We ran DFT (PBE) on the (010) surface plane of CoNiB (cobalt nickel boride) (No. 46) (4.9 Å thick) and found that its magnetic moment per atom is 0.26 μ_B/atom. When a neutral Zr vacancy defect (Vac$_\text{Zr}$) in Zr$_2$CuSe$_4$ (zirconium copper selenide) (No. 141) (28-atom simulation cell, with respect to the elemental phases) is calculated with DFT (PBEsol), the defect formation energy is 3.62 eV. When the (10-10) surface of ScInN2 (R-3m) (3.8 Å film) is calculated with DFT (PBEsol), the surface energy γ is 1.77 J/m². We ran AM05 on GeSi$_2$ (No. 156) (remark: doubtful: it includes the strain energy of another functional's geometry) and found that its E$_{form}$ is 0.02 eV atom⁻¹. We ran DFT (r2SCAN) on a neutral F vacancy defect (Vac$_\text{F}$) (site 3 of 3) in MgMn$_3$F$_8$ (magnesium manganese fluoride) (No. 71) (24-atom simulation cell, with respect to the elemental phases) (remark: doubtful: it includes the strain energy of another functional's geometry) and found that its defect formation energy is 6.43 eV. When a sheet of BiSb3Te6 (Cm) (1 layer) is calculated with PBE+D3(BJ), the calculated minimum vertical band gap is 1.083 eV. Measurements on bulk BiSb3Te6 (alloy, R-3m) find a band gap of 0.17 eV (FTIR absorption edge). When bcc iron is calculated with PW91, the density of electronic states g(E) within roughly 0.2 eV on either side of the Fermi level is 0.967 states/eV per atom, the average band velocity magnitude at E$_F$ is 3.839 10⁵ m/s, the near-E$_F$ spin polarization is 35.22 % and the maximum site-projected spin moment is 2.289 Bohr magnetons. In the lab, it shows an ordered moment of 2.22 μB (bcc, for Fe, polarised neutron diffraction). When a neutral Cu vacancy defect (Vac$_\text{Cu}$) in stannite-type Cu$_2$FeGeS$_4$ (32-site supercell) is calculated with DFT (r2SCAN) (remark: not the ground state), the density of electronic states g(E) within roughly 0.4 eV on either side of the Fermi level is 0.195 states/eV per atom, the near-E$_F$ spin polarization is -14.29 %, the net spin magnetic moment per cell is 16.1 Bohr magnetons and the maximum site-projected spin moment is 3.262 Bohr magnetons.